PET-OMAD-S (machine-learned potential) gives ordered Hf$_{0.5}$Zr$_{0.5}$S$_2$ (space group I4$_1$/a) a relative energy E$_{rel}$ (reference: P-4m2 structure) of -9.57 meV atom⁻¹. PW91 gives Hf$_5$NbC$_2$N$_4$ (space group P-3m1) a calculated E$_g$ of 0.00 eV. PBE+D3(BJ) gives trigonal Te (space group P3121) (+3% biaxial strain in the (0001) plane) an average volume per atom of 32.9 Å³ per atom. Experiment gives unstrained Te (P3221) a volume of 33.77 Å³/atom (diffraction). PBE gives beta-strontium disilicide an average volume per atom of 22.9 Å³ per atom. When SrSi2 (I41/amd) is measured, the volume is 22.63 Å³/atom (diffraction). LDA gives ordered Si$_{0.125}$Ge$_{0.875}$ (space group P3m1) (remark: doubtful: the gap is so narrow that the bands may be crossed or inverted) a calculated minimum direct band gap of 0.016 eV. PBE0@PBE predicts that Mg2LaTe3F (space group P-6m2) (+1.6% biaxial strain in the (0001) plane) has a calculated E$_g$ of 3.24 eV. PBE gives Sc4GaN5 (space group C2/m) a hole effective mass (harmonic mean over directions) of 0.441 mₑ, a shear modulus (VRH average) of 128.2 GPa, a polycrystalline Young's modulus (Hill) of 315.9 GPa, a Poisson's ratio ν$_H$ in the Hill approximation of 0.232 and an aggregate compressional wave velocity V$_P$ of 8.799 km/s. LDA gives Rh4Ti3Al (space group Im-3m) (on the lattice of Ni4Ti3Al) an electronic DOS in a window of about ±0.2 eV centered on the Fermi energy of 1.052 states/eV per atom. MACE-MPA-0 (machine-learned potential) predicts that Ni$_5$CuAl$_6$ (space group Cmmm) has a ΔH$_f$ of -0.59 eV atom⁻¹. HSE06@PBE predicts that Ba2GaTaO6 (space group P4/mmm) (-1.2% biaxial strain in the (100) plane) has a calculated E$_g$ of 3.07 eV. PBEsol gives BaSrPbZrO6 (space group F-43m) a D$_{calc}$ of 6.915 g/cm3, a ⟨d$_{NN}$⟩ of 2.254 Å, a lattice parameter a of 8.410 Å and a ⟨d$_{NN}$⟩ (Pb site, 6-fold coordination) of 2.141 Å. HSE06 predicts that Y6InGaC2 (space group Fm-3m) has a calculated E$_g$ of 0.00 eV. PBE gives cubic perovskite PTO an average volume per atom of 12.5 Å³ per atom. When PbTiO3 (P4mm) is measured, the volume is 12.66 Å³/atom (90 K, diffraction). PBEsol predicts that ordered Hf$_{0.5}$Zr$_{0.5}$N (space group P-6m2) (uniaxial strain ε = -0.8% along [1-100]) has a lattice parameter a of 3.125 Å, a c-axis length of 5.420 Å, a D$_{calc}$ of 10.73 g/cm3, a ⟨d$_{NN}$⟩ of 2.245 Å, a minimum first-shell distance around N of 2.238 Å and a maximum first-shell N–neighbour separation r$_{max}$ of 2.277 Å. PBEsol predicts that delafossite silver indium oxide has a lowest optical phonon frequency at Γ (imaginary shown as negative) of 82.82 cm⁻¹. PBE predicts that ZrTa2Nb2N5 (space group I4/mmm) (remark: doubtful: it includes the strain energy of another functional's geometry) has a ΔH$_f$ of -1.30 eV atom⁻¹. MACE-MPA-0+D3(BJ) (machine-learned potential) gives GeTi$_2$O$_6$ (space group C2) (remark: without LO-TO splitting) a highest-frequency Γ mode without LO–TO splitting of 872 cm⁻¹. PBE gives CaPb$_2$PSb (space group P3m1) a shear modulus (VRH average) of 11.55 GPa, a polycrystalline Young's modulus (Hill) of 30.08 GPa, an elastic stiffness coefficient c$_{11}$ of 61.27 GPa, an elastic stiffness coefficient c$_{12}$ of 21.46 GPa and an elastic stiffness coefficient c$_{13}$ of 11.81 GPa. PBE gives Cu$_4$AlSi (space group P-6m2) (in the Ni$_4$AlSi lattice) a ⟨d$_{NN}$⟩ of 2.358 Å and an avg. 1NN shell distance (Cu site) of 2.553 Å. PBEsol gives Mn$_2$PCl (space group P3m1) (NSP calculation) a lattice parameter a of 2.830 Å, a c-axis length of 7.399 Å, a D$_{calc}$ of 5.706 g/cm3 and a ⟨d$_{NN}$⟩ of 2.204 Å. r²SCAN+rVV10 gives Be$_3$CoO$_4$ (space group I-42m) an average volume per atom of 7.9 Å³ per atom. GFN1-xTB (tight binding) predicts that ordered AlP$_{0.5}$As$_{0.5}$ (space group R3m) (uniaxial strain ε = -0.5% along [1-100]) has a strain energy of 0.154 meV atom⁻¹ and a uniaxial stress σ (positive in tension) of -0.461 GPa. r2SCAN predicts that ordered In$_{0.5}$Al$_{0.5}$Sb (space group P3m1) (uniaxial strain ε = +1% along [11-20]) has an average volume per atom of 32.4 Å³ per atom. MACE-MPA-0 (machine-learned potential) gives Hf$_4$WC$_5$ (space group R-3m) (ε$_{biax}$ = -0.5% in the (0001) plane) a strain energy of 1.157 meV atom⁻¹ and an average in-plane stress (tensile positive) of -3.086 GPa. PBEsol predicts that Be$_2$ZnCd$_3$O$_6$ (space group P1) has a D$_{calc}$ of 6.163 g/cm3, a ⟨d$_{NN}$⟩ of 1.811 Å, a lattice parameter a of 5.561 Å, a b-axis lattice constant of 5.584 Å, a c-axis length of 5.601 Å and an avg. 1NN shell distance (O site) of 1.960 Å. r2SCAN predicts that a two-dimensional (2D) nanosheet of GaTe (gallium telluride) (+3% in-plane biaxial strain) has an E$_{vac}$ − E$_{VBM}$ of 5.45 eV. PBEsol gives InNbO$_2$S$_2$ (space group P2$_1$) a lattice parameter a of 5.748 Å, a b-axis lattice constant of 5.685 Å, a c-axis length of 5.808 Å, a D$_{calc}$ of 5.343 g/cm3, a ⟨d$_{NN}$⟩ of 2.166 Å and an angle β between the conventional lattice vectors a and c of 95.65 deg. PBEsol gives Ni4Bi3Sb (space group P-6m2) (+3% uniaxial strain along [1-100], other dimensions held) an electronic DOS in a window of about ±0.2 eV centered on the Fermi energy of 0.663 states/eV per atom, a strain energy of 7.486 meV atom⁻¹ and a uniaxial stress σ (positive in tension) of 4.395 GPa. PBEsol predicts that Pd2Si (space group Fm-3m) has a bulk modulus K of 182 GPa. r²SCAN+rVV10 predicts that Hf$_2$ZrTiS$_8$ (space group P2/m) (uniaxial strain ε = +4.5% along [010]) (remark: without LO-TO splitting) has a highest-frequency Γ mode without LO–TO splitting of 346 cm⁻¹. PET-OMat-S (machine-learned potential) gives Sr$_2$CdFeO$_4$ (space group I4/mmm) (ε$_{biax}$ = -1.6% in the (100) plane) a strain energy of 4.961 meV atom⁻¹ and an average in-plane stress (tensile positive) of -3.354 GPa. PET-OMat-S+D3(BJ) (machine-learned potential) gives InS (indium monosulfide) (space group C2/m) an average volume per atom of 22.4 Å³ per atom. In experiments on InS (Pnnm), the volume is 23.29 Å³/atom (diffraction).